When a Ge_Ga center (site 2 of 2) in As1 Ga2 In3 Sb4 (C2) (1-in-6 replacement) is calculated with hybrid DFT (HSE06), the computed ε(lowest unoccupied) − ε(highest occupied) is 0.000 eV. We ran DFT (PBEsol) on Te substituting for As in CdSnGePAs (P1) (1 in 7) and found that its substitutional energy is 0.15 eV. We ran MEAM (force field) on Pt3 Ti2 (Cmcm) and found that its isotropic shear modulus μ (Hill approximation) is 79.04 GPa, its isotropic Young's modulus in the Voigt–Reuss–Hill (VRH) scheme is 212.2 GPa, its VRH Poisson's ratio is 0.342, its longitudinal wave speed cL in a polycrystal is 4.769 km/s, its polycrystalline transverse sound velocity is 2.334 km/s and its ΘD (elastic) is 312.5 K. We ran hybrid DFT (HSE06) on the Nb2 Ta6 Ti1(0001) surface (P-3m1) (17.0 Å thick film) and found that its near-Fermi-level density of states (DOS, window half-width ≈ 0.2 eV) is 1.155 states/eV per atom. When the Mo2 Pd1 V3(101) surface (P4/mmm) (8.7 Å thick film) is calculated with SOGGA (remark: doubtful: it includes the strain energy of another functional's geometry), the surface energy σ is 2.96 J/m2. We ran DFT (r2SCAN) on Ga substituting for Sn in inverse Heusler Mn2RuSn (F-43m) (1 in 8) (remark: doubtful: the run may have ended in a false, metastable or unconverged electronic or spin state) and found that its a is 6.280 angstrom, its mean distance between the dopant and its 8 nearest neighbours is 2.633 angstrom and its relative change in volume per atom is -1.410 %. When a Eu_Ga center in rock-salt GaN (1-in-27 replacement) is calculated with N12, the total spin moment per cell is 6 Bohr magnetons and the maximum spin magnetic moment on a single atom is 6.128 Bohr magnetons. We ran DFT (r2SCAN) on SrRh5P2 (Immm) and found that its computed energy gap is 0.00 eV. When a Mn_Mg center in cubic Mg3N2 (1-in-24 replacement) is calculated with r2SCAN+rVV10, the substitutional energy is 0.95 eV. We ran DFT (PBEsol) on the Br1 H1 K2 O1(100) surface (P2_1/m) (19.0 Å thick film) and found that its E_vac − E_CBM is 1.06 eV. When a V_Pt⁰ center (site 2 of 5) in Cr1 Pt14 Rh1 (P4/mmm) (32-atom supercell) is calculated with DFT (PBEsol), the near-Fermi-level density of states (DOS, window half-width ≈ 0.4 eV) is 1.372 states/eV per atom and the spin polarisation in the vicinity of the Fermi level is 15.03 %. We ran DFT (PBEsol) on a (001) film of Ga2 Ni2 Sr1 (around 9 Å in thickness, indices relative to the ordered structure's axes) and found that its workfunction is 3.69 eV. We ran LAK on the Mg1 Pb6 S7(001) surface (C2/m) (9.1 Å thick film) (remark: doubtful: it includes the strain energy of another functional's geometry) and found that its surface energy σ is 0.25 J/m2. When Co1 Fe3 Pd4 (I4/mmm) is calculated with DFT (r2SCAN), the near-Fermi-level density of states (DOS, window half-width ≈ 0.4 eV) is 0.548 states/eV per atom, the spin polarisation in the vicinity of the Fermi level is -54.29 % and the maximum spin magnetic moment on a single atom is 3.268 Bohr magnetons. When the Ca3 Sr4 Zn2(010) surface (C2/m) (4.2 Å thick film) is calculated with WC, the workfunction is 1.24 eV. We ran DFT (r2SCAN) on Co5 Fe1 (P-62m) and found that its net magnetization is 1.87 Bohr magnetons per atom. We ran AM05 on a P_Te center (site 2 of 2) in Cd5 S4 Te2 Zn1 (P3m1) (1-in-8 replacement) (remark: doubtful: the moment doesn't fit the electron count, so bands are partly filled on this k-mesh) and found that its computed ε(lowest unoccupied) − ε(highest occupied) is 0.000 eV. We ran DFT (PBEsol) on a Cl_S center in Lu2 S2 Te1 (Immm) (1-in-10 replacement) and found that its substitutional energy is 0.67 eV. We ran DFT (PBEsol) on a Se_Ag⁰ center (site 2 of 2) in Ag2 Rb2 Se2 Te2 Zr1 (C2) (36-atom supercell, elemental reference states) and found that its defect formation energy is 1.25 eV. When Ge1 P4 Si1 Zn2 (I-4) is calculated with MACE-MPA-0 (machine-learned potential), the polycrystalline transverse sound velocity is 3.276 km/s and the ΘD (elastic) is 400.8 K. We ran CAM-B3LYP on Ba1 O6 Sr1 W1 Zn1 (F-43m) and found that its computed maximum gap around the Fermi energy is 7.603 eV and its computed ε(lowest unoccupied) − ε(highest occupied) is 7.603 eV. In experiments on Ba1 O6 Sr1 W1 Zn1 (Fm-3m), the band gap is 3.5 eV (powder, 295 K, diffuse reflectance). When a sheet of Fe1 O6 Pd2 (P-31m) (1 monolayer) is calculated with LDA+U, the maximum spin magnetic moment on a single atom is 1.998 Bohr magnetons. We ran MS0 on the Fe1 Ga2 Y8(110) surface (C2/m) (9.5 Å thick film) and found that its near-Fermi-level density of states (DOS, window half-width ≈ 0.2 eV) is 1.108 states/eV per atom. When a Sb_Sn center in C1 Ge1 Si1 Sn1 (Pmc2_1) (1-in-8 replacement) is calculated with DFT (r2SCAN), the substitutional energy is 0.87 eV.